Calculated properties

## Lu2WMo (space group P4mm)
r²SCAN+SOC results
V/N: 21.4 Å³/atom

## BaMg₂P₂O₈ (space group #147)
DFT-PBEsol results
V/N: 15.3 Å³/atom

## TiMoSi (space group #69)
DFT (r2SCAN) results
V/N: 14.8 Å³/atom

## Cr2MoRh6Pt3 (space group C2/m)
hybrid DFT (HSE06) results
V/N: 14.0 Å³/atom

## In₃AlAs₂Sb₂ (space group #25), +2% uniaxial strain along [010]
PET-OMAD-S (machine-learned potential) results
V/N: 30.1 Å³/atom

## SrCaHgF₆ (space group #44)
DFT (LDA) results
V/N: 13.9 Å³/atom

## MgZn₅O₆ (space group #164), +0.5% uniaxial strain along [0001]
DFT (r2SCAN) results
V/N: 9.7 Å³/atom

## SnSi₂ (space group #74), at 0.5 GPa
PET-OMAD-S (machine-learned potential) results
V/N: 23.9 Å³/atom

## Cs₂PdH₃Cl (space group #38)
DFT-PBEsol results
V/N: 24.1 Å³/atom

## Sc₃NbN₄ (space group #65)
vdW-DF3-opt1 results
V/N: 10.9 Å³/atom

## Cd₄STe₃ (space group #38)
DFT (LDA) results
V/N: 30.5 Å³/atom

## NbRh₅ (space group #65), -1.2% biaxial strain in the (001) plane
r²SCAN+SOC results
V/N: 14.1 Å³/atom

## Au₅Ni (space group #123)
r²SCAN+rVV10 results
V/N: 16.1 Å³/atom

## RuGe (space group #62)
DFT (r2SCAN) results
V/N: 14.7 Å³/atom

## LuFeO₃ (space group #167)
DFT-PBEsol results
remark: doubtful
V/N: 10.1 Å³/atom
experiment: LuFeO3 (Pnma): volume 10.94 Å³/atom (diffraction)

## FeCo₂In₄ (space group #139)
DFT-PBEsol results
remark: doubtful
V/N: 16.6 Å³/atom